Simulation summary

Pd3Co [P63/mmc], (0001) plane strained biaxially by +1.5% / DFT-LDA / DOS near EF (about ±0.2 eV): 1.460 states/eV per atom / spin polarization near the Fermi level: -75.52 % / maximum local spin moment: 2.116 μ_B; vs experimental value: unstrained Pd3Co (alloy, Fm-3m): ordered moment = 2 μB (for Co, neutron diffuse scattering)